First-principles data

* Hf2GeSiO8 [Cmm2]: SevenNet-l3i5 (machine-learned potential) (remark: without LO-TO splitting) highest zone-center phonon frequency 824 cm⁻¹
* Cd2SeTe [R3m]: Stillinger-Weber (force field) (remark: without LO-TO splitting) highest zone-center phonon frequency 242 cm⁻¹
* CaMgH4 [P21/m, monoclinic], biaxially strained by -1.5% in the (010) plane: DFT-PBE (remark: without LO-TO splitting) highest zone-center phonon frequency 1388 cm⁻¹
* ordered Sc0.75Al0.25N [Cmmm, orthorhombic], biaxially strained by +0.8% in the (001) plane: DFT-PBEsol (remark: without LO-TO splitting) highest zone-center phonon frequency 683 cm⁻¹
* HfZr [Pm-3m]: SevenNet-l3i5 (machine-learned potential) (remark: without LO-TO splitting) highest zone-center phonon frequency 108 cm⁻¹
* AlPO4 [I-4, tetragonal], biaxially strained by -2% in the (001) plane: DFT (r2SCAN) (remark: without LO-TO splitting) highest zone-center phonon frequency 1108 cm⁻¹
* MgSn3O4 [P4mm, tetragonal]: MACE-MPA-0+D3(BJ) (machine-learned potential) (remark: without LO-TO splitting) highest zone-center phonon frequency 613 cm⁻¹
* Ti2InC MAX phase: DFT-PBEsol (remark: without LO-TO splitting) highest zone-center phonon frequency 650 cm⁻¹
* BiSc3N4 [C2/m]: PET-OMAD-S (machine-learned potential) (remark: without LO-TO splitting) highest zone-center phonon frequency 595 cm⁻¹
* Zr2CSi [Pmmn, orthorhombic]: PET-OMat-S (machine-learned potential) (remark: without LO-TO splitting) highest zone-center phonon frequency 555 cm⁻¹
* InLiO [P4/mmm, tetragonal], at 10 GPa: DFT-PBEsol (remark: doubtful; without LO-TO splitting) highest zone-center phonon frequency 416 cm⁻¹
* Pb3SiGe4 [P-43m]: DFT-PBE (remark: without LO-TO splitting) highest zone-center phonon frequency 304 cm⁻¹
* CdGaAlSe4 [I-4, tetragonal]: DFT (r2SCAN) (remark: without LO-TO splitting) highest zone-center phonon frequency 366 cm⁻¹
* AlSb [F-43m]: MACE-MPA-0 (machine-learned potential) (remark: without LO-TO splitting) highest zone-center phonon frequency 275 cm⁻¹ [measured: highest zone-centre phonon = 319 cm⁻¹ (infrared reststrahlen reflectivity)]
* hieratite (K2SiF6), (001) plane strained biaxially by +3%, remaining dimensions unchanged: DFT (r2SCAN) (remark: without LO-TO splitting) highest zone-center phonon frequency 737 cm⁻¹ [measured: unstrained K2SiF6 (cubic, Fm-3m): highest zone-centre phonon = 722 cm⁻¹ (powder, infrared and INS)]
* ZrNbN2 [P4/mmm, tetragonal], biaxially strained by +1.2% in the (001) plane: MACE-MPA-0 (machine-learned potential) (remark: without LO-TO splitting) highest zone-center phonon frequency 405 cm⁻¹